DFT results

| Compound | Space group | Functional | Result | experiment |
|---|---|---|---|---|
| Pd₃Se₂S₄ | No. 14 | HSE06 | theoretical least direct gap 1.79 eV | - |
| MoCr₂Si₆ | No. 21 | r²SCAN | shear modulus 168 GPa; Young's modulus 399 GPa | - |
| LiGdSn₂ | No. 63 | PBE | magnetic moment 0.00 μB/atom | - |
| GaTaO4 | C2/m | r2SCANh | theoretical band gap 5.62 eV | GaTaO4 (P2/c): band gap = 4.61 eV (powder, diffuse reflectance) |
| monoclinic hafnium molybdate | No. 15 | r2SCANh | formation energy -2.53 eV/atom | - |
| CsTaS₃ | No. 19 | HSE06 | theoretical least direct gap 1.17 eV | - |
| AgCuSe (silver copper selenide) | No. 63 | r²SCAN | energy above competing phases 43 meV/atom | - |
| TlBa2TaO6 | I4/m | HSE06 | theoretical least direct gap 3.97 eV | - |